Q: What does EAM (force field) give for Ta2Co [I4/mcm, no. 140] (-0.8% [001] uniaxial strain)?
A: The strain energy per atom is 0.392 meV/atom and the σ_uniaxial (tensile > 0) is -0.988 GPa.

Q: What does rigid-ion Morse (force field) give for Ruddlesden-Popper Sr2TiO4 [I4/mmm]?
A: The volume per atom is 13.8 Å³/atom.
Measurements on it find a volume of 13.58 Å³/atom (diffraction).

Task: estimate the HLE16 result for La2Ti2SiO9 [C2/m, no. 12] (remark: doubtful).
Answer: direction-averaged hole mass mh (harmonic mean) 3.104 mₑ

Task: estimate the GGA-PBEsol result for Ru4CoNi3 [Imm2, no. 44] (P = 5 GPa).
Answer: longest Ru–X distance (X = first-shell neighbor) 2.601 angstrom and volume change -1.671 %

Task: estimate the r²SCAN result for Tl2ZnF4 [I4/mmm, no. 139].
Answer: electron effective mass m* 0.46 mₑ

Q: What does PBEsol+DMFT give for PdNi2In [P4/mmm] (+1% biaxial strain in the (001) plane)?
A: The largest long-lived d-shell local moment in the paramagnetic state is 0.313 Bohr magnetons, the highest instantaneous on-site magnetic moment of the d electrons is 1.008 Bohr magnetons and the quasiparticle mass renormalization is 2.230.

Task: estimate the mBEEF result for LaMnSbO6 [P312, no. 149] (+1% biaxial strain parallel to (0001)).
Answer: net spin moment 0.33 Bohr magnetons per atom

Task: estimate the HSEsol result for KRuAlH6 [P312, no. 149].
Answer: electron effective mass m* 0.87 mₑ

Task: estimate the GFN1-xTB (tight binding) result for In6PAs5 [R3, no. 146].
Answer: bulk modulus 54 GPa

Q: What does DFT-LDA give for ordered Mg0.5Zn0.5Ag [P4/mmm, no. 123] (same cell size and shape as MgAg2Sn)?
A: The N(E) within ~0.2 eV of EF is 0.298 states/eV per atom.

Task: estimate the GGA-PBEsol result for Ca2NbO4 [I4/mmm, no. 139].
Answer: min. optical phonon freq. at Γ (imag. as negative) -56.90 1/cm

Q: What does HSE12 give for NbMn2Ga [Fm-3m, no. 225] (antiferromagnetic order between adjacent (001) planes)?
A: The N(E) within ~0.4 eV of EF is 0.323 states/eV per atom, the spin polarisation in the vicinity of the Fermi level is -20.29 % and the max. atomic spin moment ms is 4.304 Bohr magnetons.

Q: What does EAM (force field) give for Fe14CoPt [I4/mmm, no. 139]?
A: The min. optical phonon freq. at Γ (imag. as negative) is 107.3 1/cm.

Task: estimate the PET-OMAD-S (machine-learned potential) result for Li2CdTl [F-43m, no. 216].
Answer: volume per atom 19.1 Å³/atom

Task: estimate the PET-OMat-S (machine-learned potential) result for RhNiSi3Ge [P2_1/m, no. 11].
Answer: bulk modulus 139 GPa

Q: What does GGA-PBEsol give for Hg3Pb4S3Se4 [R3m, no. 160]?
A: The ΔEf is -0.32 eV atom⁻¹.

Task: estimate the r²SCAN result for Pd2CuIn [P4/mmm, no. 123].
Answer: volume per atom 15.2 Å³/atom

Task: estimate the GGA-PBEsol result for Pb7Se6Te [C2/m, no. 12] (remark: doubtful: the gap is so narrow that the bands may be inverted).
Answer: electron effective mass m* 0.10 mₑ

Q: What does EAM (force field) give for Fe3Pt2 [P-3m1, no. 164]?
A: The min. optical phonon freq. at Γ (imag. as negative) is 106.2 1/cm.

Q: What does r2SCAN+SOC give for Ga3AlBN5 [R3m, no. 160]?
A: The volume per atom is 10.1 Å³/atom.

Task: estimate the GGA-PBEsol result for RhLi7 [Fm-3m, no. 225].
Answer: N(E) within ~0.2 eV of EF 0.403 states/eV per atom, VRH shear modulus G 11.12 GPa, VRH-averaged elastic modulus E 29.58 GPa, second-order elastic constant C11 34.76 GPa, second-order elastic constant C12 26.11 GPa and second-order elastic constant C44 20.50 GPa

Q: What does MACE-MPA-0 (machine-learned potential) give for Zr3Pd2PtIn3 [P-62m, no. 189] (remark: without LO-TO splitting)?
A: The highest-frequency Γ mode without LO–TO splitting is 171 1/cm.

Task: estimate the MACE-MPA-0 (machine-learned potential) result for LaFe2Sn [P6_3/mmc, no. 194] (remark: without LO-TO splitting).
Answer: highest-frequency Γ mode without LO–TO splitting 225 1/cm

Task: estimate the rVV10 result for octafluoronaphthalene (C10F8) (P = 1.5 GPa).
Answer: calculated minimum direct band gap 2.875 eV

Task: estimate the r²SCAN result for Ti2NiAl3 [R-3m] (on the lattice of Hf2NiAl3).
Answer: bulk modulus 93 GPa

Q: What does GGA-PBEsol give for Au2Zn2F7 [C2/m]?
A: The min. optical phonon freq. at Γ (imag. as negative) is -35.12 1/cm.

Q: What does PET-MAD-S 1.6 (machine-learned potential) give for Ta5Ag3 [Cmm2, no. 35] (remark: without LO-TO splitting)?
A: The highest-frequency Γ mode without LO–TO splitting is 172 1/cm.

Task: estimate the EAM (force field) result for NiAl5 [P-3m1, no. 164].
Answer: second-order elastic constant C44 28.18 GPa, Poisson's ratio (Hill) 0.325, polycrystalline longitudinal sound velocity 5.861 km/s, vt (polycrystal) 2.986 km/s and ΘD (elastic) 397.1 K

Task: estimate the HSE result for U2Ta [P6/mmm].
Answer: volume per atom 18.9 Å³/atom

Q: What does DFT-LDA give for NpAsS [P4/nmm, no. 129]?
A: The volume per atom is 18.6 Å³/atom.

Q: What does rMS-RPBEl give for Mg2SiO4 [P-3m1, no. 164]?
A: The calculated energy band gap is 5.13 eV.
Measurements on Mg2SiO4 (forsterite, olivine, Pnma) find a band gap of 8.8 eV (approximate).

Task: estimate the HSEsol result for Zr3Ir2PdAl3 [P-62m, no. 189].
Answer: calculated energy band gap 0.00 eV